Simulation summary

GGA-PBEsol gives Mo5B2Si (I4/mcm) (at 10 GPa) a N(E) within ~0.4 eV of E$_F$ of 0.597 states/eV per atom.
LDA (VWN) predicts that HfTi2W3N6 (P3m1) has a N(E) within ~0.4 eV of E$_F$ of 0.379 states/eV per atom.
LDA gives monoclinic VInSe$_4$ (P2$_1$/c, no. 14) (opposite spins on successive (001) layers) a N(E) within ~0.4 eV of E$_F$ of 0.667 states/eV per atom and a maximum site-projected spin moment of 0.650 Bohr magnetons.
GGA-PBEsol predicts that hexagonal WHfN$_2$ (P-6, no. 174) has a N(E) within ~0.4 eV of E$_F$ of 0.134 states/eV per atom.
GGA-PBEsol predicts that trigonal ordered W$_{0.5}$Mo$_{0.5}$N (P3m1, no. 156) (shear strain of +4.5% between the [1-100] and [11-20] directions) has a N(E) within ~0.4 eV of E$_F$ of 0.382 states/eV per atom, a strain energy of 13.31 meV/atom and a shear stress τ of 9.506 GPa.
GGA-PBE gives orthorhombic ordered SnW$_{0.5}$Mo$_{0.5}$S$_4$ (Pmm2, no. 25) a N(E) within ~0.4 eV of E$_F$ of 0.323 states/eV per atom.
r²SCAN predicts that Ru2CoNi2Si10 (R3m) (at 4 GPa) has a N(E) within ~0.4 eV of E$_F$ of 0.302 states/eV per atom.
GGA-PBE gives tetragonal Nb$_2$CN (P4/mmm, no. 123) a N(E) within ~0.4 eV of E$_F$ of 0.413 states/eV per atom.
GGA-PBEsol gives trigonal Nb$_5$ZrCN$_5$ (P3m1, no. 156) a N(E) within ~0.4 eV of E$_F$ of 0.287 states/eV per atom.
rev-vdW-DF2 predicts that trigonal Sc$_2$Ge$_2$Te$_5$ (P3m1, no. 156) (ordered, space group P3m1, 14% unlike pairs) has a N(E) within ~0.4 eV of E$_F$ of 0.214 states/eV per atom and a configurational energy (P-3m1 ordering taken as zero) of -9.722 meV/atom.
GGA-PBE gives Ti3Mo3C5 (Cm) a N(E) within ~0.4 eV of E$_F$ of 0.397 states/eV per atom.
GGA-PBEsol gives orthorhombic ordered Ta$_{0.5}$Nb$_{0.5}$MoAl$_6$ (Pmmm, no. 47) (ε_[100] = -1.2%, uniaxial) a N(E) within ~0.4 eV of E$_F$ of 0.390 states/eV per atom, a strain energy of 0.918 meV/atom and a uniaxial stress (tension positive) of -1.598 GPa.
WC gives monoclinic BiGaNb (Cc, no. 9) a N(E) within ~0.4 eV of E$_F$ of 0.577 states/eV per atom.
LAK gives orthorhombic PtRu$_{11}$ (Pmm2, no. 25) (ε_[100] = +1.5%, uniaxial) a N(E) within ~0.4 eV of E$_F$ of 0.846 states/eV per atom.
LDA predicts that monoclinic MoZrSi$_4$ (P2, no. 3) (ε_[001] = +1.6%, uniaxial) has a N(E) within ~0.4 eV of E$_F$ of 0.301 states/eV per atom, a strain energy of 2.975 meV/atom and a uniaxial stress (tension positive) of 4.163 GPa.
GGA-PBEsol gives tetragonal Fe$_3$P (triiron phosphide) (I-4, no. 82) (ε_[001] = +1%, uniaxial) a N(E) within ~0.4 eV of E$_F$ of 0.973 states/eV per atom, a spin polarisation in the vicinity of the Fermi level of -22.56 %, a maximum site-projected spin moment of 2.058 Bohr magnetons, a strain energy of 0.896 meV/atom and a uniaxial stress (tension positive) of 2.446 GPa. Experimentally, unstrained Fe3P (I-4) has an ordered moment of 1.83 μB (for Fe, neutron diffraction).
GGA-PBEsol gives trigonal TaSi$_5$C$_5$Sn (P3, no. 143) (ε_[11-20] = +1.5%, uniaxial) a N(E) within ~0.4 eV of E$_F$ of 0.227 states/eV per atom.
GGA-PBEsol predicts that AuAg9InSn (P4mm) (-1% uniaxial strain along [001]) has a N(E) within ~0.4 eV of E$_F$ of 0.283 states/eV per atom, a strain energy of 0.269 meV/atom and a uniaxial stress (tension positive) of -0.615 GPa.
vdW-DF-C09 gives Ge5S4Se6 (P-3m1) (+3.6% biaxial strain in the (0001) plane, other dimensions held) a N(E) within ~0.4 eV of E$_F$ of 0.287 states/eV per atom, a strain energy of 25.74 meV/atom and an avg. in-plane stress (+ = tension) of 4.947 GPa.
revPBE gives Li2CuO2 (C2/c) a N(E) within ~0.4 eV of E$_F$ of 0.506 states/eV per atom and a maximum site-projected spin moment of 0.000 Bohr magnetons. In the lab, Li2CuO2 (orthorhombic Immm) shows an ordered moment of 0.963 μB (single crystal, for Cu, 2 K, single-crystal neutron diffraction).
PBE+D3(BJ) predicts that hexagonal SbB$_2$As$_3$ (P-6m2, no. 187) (+2% equibiaxial strain in (0001)) has a N(E) within ~0.4 eV of E$_F$ of 0.147 states/eV per atom, a strain energy of 14.05 meV/atom and an avg. in-plane stress (+ = tension) of 5.278 GPa.
GGA-PBEsol predicts that monoclinic ordered Hf$_{0.125}$Ti$_{0.875}$Si (Pm, no. 6) (-4.5% biaxial strain in (001), no Poisson relaxation) has a N(E) within ~0.4 eV of E$_F$ of 0.355 states/eV per atom, a strain energy of 83.75 meV/atom and an avg. in-plane stress (+ = tension) of -21.25 GPa.
GGA-PBE predicts that orthorhombic ordered Hf$_{0.25}$Ti$_{0.75}$Si$_2$ (C222, no. 21) has a N(E) within ~0.4 eV of E$_F$ of 0.332 states/eV per atom.
GGA-PBE gives monoclinic Pt$_3$NbS$_6$Se$_2$ (P2/m, no. 10) (at 4 GPa) (remark: doubtful) a N(E) within ~0.4 eV of E$_F$ of 0.365 states/eV per atom.